Cd3ZnSe2Te2 (P3m1) (-4.5% uniaxial strain along [0001]) was studied in Stillinger-Weber (force field), where its lowest optical phonon at the zone centre (negative if imaginary) equals 42.39 cm⁻¹.

In5Al3N8 (P3m1) (-0.8% biaxial strain in the (0001) plane) was studied in DFT (PBE), where its mean electron mass equals 0.08 m_e.

When Ag2Se (P212121) is measured, the volume is 19.80 Å³/atom (diffraction). cubic Ag2Se (Pn-3m, #224) was studied in DFT-LDA, where its volume equals 28.0 Å³/atom.

trigonal ordered HgS0.5Se0.5 (P3m1, #156) was studied in PET-OMAD-S (machine-learned potential), where its shear modulus (Hill average) equals 13.74 GPa, its Young's modulus (Hill average) equals 37.98 GPa, its elastic constant C11 equals 71.96 GPa, its elastic constant C12 equals 47.32 GPa, its elastic constant C13 equals 39.33 GPa and its elastic constant C33 equals 85.44 GPa.

orthorhombic Nb3ZrO8 (Pmm2, #25) was studied in MACE-MPA-0 (machine-learned potential), where its energy of formation equals -2.69 eV/atom.

Within r2SCAN meta-GGA, monoclinic ordered In0.75Ga0.25N (Pm, #6) (applied [010]–[100] shear of +2.4%) (remark: without LO-TO splitting) is found to have a top optical phonon of 624 cm-1.

Experiment gives TaNO (P21/c) a band gap of 2.5 eV (approximate value). baddeleyite-type TaNO was studied in HSEsol, where its computed band gap equals 3.03 eV.

triclinic Y4MnCuTi2O12 (P-1, #2) ((001)-plane biaxial strain: -4.5%) was studied in DFT (PBE), where its longest distance from Mn to its first shell of neighbours equals 2.141 Å and its strain normal to the (001) plane equals 5.501 %.